DFT results

Formula, Symmetry, System, measured, Method, Computed bandgap [eV]
Ga2TeSe, No. 187, +2% axial strain along [11-20] at fixed cross-section, "GaTe0.5Se0.5 (alloy, monoclinic, C2/m): band gap 1.8 eV (nanostructure, photoluminescence)", HSE06 hybrid DFT, 0.71